| Formula | Symmetry | System | Method | Result | experimental value |
|---|---|---|---|---|---|
| sodium molybdate | I41/amd, #141 | point defect Mn_{Na}, 1 in 8 | r2SCAN | a-axis lattice constant 6.368 Å; lattice parameter c 8.920 Å; ⟨d⟩ from the doped site to its 6 NNs 2.177 Å; change in cell volume per atom -2.545 % | - |
| ZnHgF4 | - | (100) thin film, about 10 Å thick ({110} on the underlying tetragonal axes) | LDA | a-axis lattice constant 3.267 Å; cell length b 7.067 Å; average nearest-neighbor distance 2.047 Å; geometric thickness (center to center of the outermost atoms) 9.389 Å | - |
| beta-silver(I) iodide | - | - | PBEsol | a-axis lattice constant 4.559 Å; lattice parameter c 7.449 Å | a = 4.592, c = 7.51 Å (wurtzite) |
| L12 Ni3Mn | - | point defect Fe_{Mn}, 1 in 8 | PBE | a-axis lattice constant 3.566 Å; ⟨d⟩ from the doped site to its 12 NNs 2.505 Å; change in cell volume per atom -0.024 % | - |
| PbSn2SeTe2 | P3m1, #156 | - | PBEsol | a-axis lattice constant 4.396 Å; lattice parameter c 10.82 Å; mass density 7.142 g/cm3; average nearest-neighbor distance 3.062 Å; minimum nearest-neighbour distance 2.952 Å | - |
| WNbO4 | P-6m2, #187 | point defect Ta_{Nb}, 1 in 4 | PBE+D3(BJ) | a-axis lattice constant 2.893 Å; lattice parameter c 9.869 Å; ⟨d⟩ from the doped site to its 6 NNs 2.043 Å; change in cell volume per atom 0.176 % | - |
| fluorite-type Sn2Pt | - | - | PBEsol | a-axis lattice constant 6.457 Å; mass density 10.67 g/cm3; average nearest-neighbor distance 2.796 Å; minimum nearest-neighbour distance 2.796 Å | a = 6.433 Å (diffraction) |
| NbHf2Sc | Pmm2, #25 | point defect Na_{Hf} (next to 6 Hf, 2 Nb and 4 Sc), 6.25% Na | PBE | a-axis lattice constant 3.126 Å; cell length b 4.982 Å; lattice parameter c 5.551 Å; ⟨d⟩ from the doped site to its 12 NNs 3.158 Å; change in cell volume per atom 0.251 % | - |
| YScSi2O7 | C2 | - | PBEsol | a-axis lattice constant 6.690 Å; cell length b 8.672 Å; lattice parameter c 4.696 Å; conventional unit cell angle β 101.6 ° | - |
| InGa2AlO6 | R3 | - | LDA | a-axis lattice constant 5.034 Å; lattice parameter c 13.50 Å | - |
| Ga3Al4P7 | R3m | Pb substituting for Ga (site 3 of 3), 1 in 9 | r2SCAN | a-axis lattice constant 3.893 Å; lattice parameter c 66.75 Å; ⟨d⟩ from the doped site to its 4 NNs 2.667 Å; change in cell volume per atom 2.080 % | - |
| CaWO4 | I41/a | Mo substituting for W, 1 in 4 | PBE | a-axis lattice constant 5.308 Å; lattice parameter c 11.54 Å; ⟨d⟩ from the doped site to its 4 NNs 1.789 Å; change in cell volume per atom -0.123 % | - |
| AgIn | - | (100) film, about 12 Å thick ({101} on the underlying tetragonal axes) | PBE | a-axis lattice constant 3.658 Å; cell length b 4.913 Å; average nearest-neighbor distance 2.966 Å; geometric thickness (center to center of the outermost atoms) 10.49 Å | - |
| BaGe5 | Imma | As substituting for Ge (site 1 of 3), 3.33% As | PBEsol | a-axis lattice constant 4.885 Å; cell length b 8.259 Å; lattice parameter c 13.56 Å; ⟨d⟩ from the doped site to its 4 NNs 2.659 Å; change in cell volume per atom 0.315 % | - |
| MgMnO2 | C2/m | - | r2SCAN | a-axis lattice constant 5.231 Å; cell length b 3.049 Å; lattice parameter c 5.326 Å | - |
| Li4H3ZnN3 | Imm2 | C substituting for N (site 1 of 2), 16.7% C | PBE | a-axis lattice constant 3.652 Å; cell length b 10.55 Å; lattice parameter c 4.819 Å; mean distance between the dopant and the closest atom 1.111 Å | - |